Computed values

compound & space group & system & method & calculated band gap [eV] & experimental value \\
\hline
CdZn$_5$S$_3$Se$_3$ & P3m1 & - & hybrid DFT (HSE06) & 2.2 & - \\
ilmenite-type KSbO$_3$ & - & strained +6.75% in shear between [0001] and [11-20] & HSE06+D3(BJ)-ATM & 4.2 & - \\
ilmenite-type MgSnO3 & R-3 & - & DFT (r2SCAN) & 3.5 & MgSnO3 (phase not stated): optical gap 3.38 eV (film, direct allowed, spray-deposited from 1:1 Mg:Sn solution, annealed at 500 C, Tauc plot) \\
Cr$_3$ZrCN$_3$ & P3m1 & fixed Cr$_3$RuCN$_3$ cell & DFT (PBE) & 0.0 & - \\
Al$_5$Ga$_3$Te$_4$Se$_4$ & - & nanosheet, under an in-plane biaxial strain of -1.6% & HSE06@PBE & 1.7 & - \\
B20 RuGe & P2$_1$3 & (001) biaxial strain, ε = +3% & DFT (PBE) & 0.0 & unstrained RuGe (B20 cubic, P213): band gap 0.15 eV (ceramic, electrical resistivity) \\
TaSbO$_5$ & I4mm & - & HSE06@PBE & 3.8 & - \\
MoRe3S4Te4 & R3m & - & r²SCAN+SOC & 0.0 & - \\
Y$_2$Ga$_3$AlN$_6$ & Cm & - & WC & 1.7 & - \\
InGaSe$_2$ & R3m & - & DFT-LDA & 0.2 & - \\
LaSb$_5$O$_{12}$ & R-3m & (0001) biaxial strain, ε = +2.4% & PW91 & 2.8 & - \\
ScGa$_2$Al$_3$N$_6$ & P3m1 & - & HSEsol & 3.6 & - \\
4H-SiC & - & under 12 GPa & GW (G₀W₀@PBE) & 3.2 & SiC (4H, P63mc) at ambient pressure: band gap 3.26 eV (below 5 K) \\
β-SnF$_2$ & - & - & GLLB-SC & 5.3 & - \\
SiPBr & Ima2 & +3% uniaxial strain along [001], other dimensions held & HSE06@PBE & 1.8 & - \\
Ga$_2$PAs & Cmm2 & uniaxial strain ε = -1% along [100] & GLLB-SC & 1.9 & unstrained Ga2PAs (alloy, F-43m): band gap 2.0 eV (300 K) \\